crystal & space group & system & method & remark & result & experimental value \\
\hline
RbSiHS & P21/m & - & DFT (r2SCAN) & - & formation energy -0.7 eV/atom & - \\
Cd₃HgLi₈Cl₁₆ & C2/m & - & r²SCAN+rVV10 & - & formation energy -1.7 eV/atom & - \\
Sr₃MgTa₂O₉ (strontium magnesium tantalate) & P3̄c1 & ion: O, by: vacancy, directions: 1 & a learned potential (on structures that it relaxed and DFT didn't) & - & migration barrier for O by vacancies, by a learned potential 0.59 eV & - \\
LaBaNaCl₆ & P3 & - & hybrid DFT (HSE06) & - & calculated least direct gap 6.12 eV & - \\
Tl2SrXeS2 & P-3m1 & - & rev-vdW-DF2 & - & formation energy -1.0 eV/atom & - \\
CsLi₂O₃H₃ & P2₁/m & - & DFT (r2SCAN) & - & density 3.22 g/cm³; energy above competing phases -22 meV/atom; cohesive energy 3.74 eV/atom & - \\
Al-doped 4H-SiC (N_Al = 10^19 cm⁻³, T_growth = 1525 °C, anion share = 0.8) & - & - & VASP (PBEsol) & - & log10 of the holes per cm³ 18.25; log10 of the compensating charge per cm³ 13.1; supersaturation -0.658 eV & - \\
YGeCl₅ (102̄) & P2₁/m & - & r²SCAN+D4 & - & ionization potential 7.2 eV & - \\
CoPrGe & P4/nmm & - & DFT (r2SCAN) & - & density 7.41 g/cm³; states at Fermi level 0.47 per eV per atom & - \\
Na₂HgCl₄ (disodium tetrachloromercurate) & Pbam & - & r²SCAN+rVV10 & - & density 3.93 g/cm³; energy above competing phases 16 meV/atom; cohesive energy 2.75 eV/atom & - \\
Al2O3: α-Al2O3 with 1 Hf and 1 Mg added, and 3 Al removed, in charge state −1, structure ec9b35 & - & - & DFT (r2SCAN) & - & energy from the start -0.71 eV & - \\
hcp metallic rhodium (0001) & - & - & DFT (PBE) & - & surface energy 2.0 J/m2 & - \\
Sb₂Te₅O₁₆F₈ & P1̄ & - & DD-RSH-CAM & - & calculated band gap by DD-RSH-CAM 5.27 eV & - \\
NbO₂I & Pnma & - & r²SCAN+rVV10 & - & density 5.42 g/cm³; energy above competing phases -20 meV/atom; cohesive energy 5.71 eV/atom & - \\
surface of HO–Si–Si(O)–NH₂ dimers & - & - & VASP (PBE, half hole) & - & O 1s shift -0.11 eV & - \\
BiAgBa & P4/nmm & - & DFT (r2SCAN) & - & magnetic moment 0.0 μB/atom & - \\
Y2Hf4W9Re3 & P-3m1 & (0001) surface & DFT (PBE) & - & work function 2.7 eV & - \\
AlGaS₃ & R3̄m & - & HSE06+D3 & - & formation energy -1.0 eV/atom & - \\
ZnCaN & P4/nmm & - & r²SCAN+rVV10 & - & formation energy -0.6 eV/atom & - \\
IrSe₂ (iridium(IV) selenide) & C2/m & - & DFT (r2SCAN) & - & magnetic moment 0.0 μB/atom & - \\
layered α-lithium metaaluminate (101̄7) & - & - & DFT (r2SCAN) & - & surface energy 1.2 J/m2 & - \\
(Ta, O) co-doped MoSe₂–40% MoS₂ (10^20.7 cm⁻³ Ta, 10^16.3 cm⁻³ O) annealed at 675 °C after growth at 1100 °C in 10^−4 bar of hydrogen at anion share 0 & - & - & our DFT code (r²SCAN) & hydrogen from H2 or its compound with the anion, whichever gives it the lower chemical potential; in holes, at the solubility limit & log10 of the doping limit per cm³ 20.95 & - \\
RhLiF₄ & P2₁/c & - & hybrid DFT (HSE06) & - & calculated band gap 3.1 eV & - \\
BaHfB₂O₆ & R3̄c & - & DFT (r2SCAN) & - & volume 13 Å³/atom & BaHfB2O6 (R3c): volume = 13.00 Å³/atom (295 K, diffraction) \\
RbGeBr₃ (rubidium germanium tribromide) & Pc & - & r²SCAN+rVV10 & - & formation energy -1.2 eV/atom & - \\
PtAu & R-3m & - & r²SCAN+rVV10 & - & density 20.25 g/cm³; energy above competing phases 23 meV/atom; cohesive energy 4.94 eV/atom; states at Fermi level 0.47 per eV per atom & - \\
TaS2Br2 & P-1 & - & hybrid DFT (HSE06) & - & calculated band gap 2.4 eV & - \\
inverse perovskite InSc₃N & - & - & r²SCAN+rVV10 & - & magnetic moment 0.0 μB/atom & - \\
LuI₂ & P3̄m1 & - & r²SCAN+rVV10 & - & formation energy -1.2 eV/atom & - \\
AuAc₂Si & Amm2 & - & DFT (r2SCAN) & - & formation energy -0.8 eV/atom & - \\
Zr₅Te₄ (120) & I4/m & - & r²SCAN+rVV10 & - & work function 3.6 eV & - \\
Rb₂Mo₂O₇ (rubidium dimolybdate) & C2/c & - & DFT (r2SCAN) & - & formation energy -2.2 eV/atom & - \\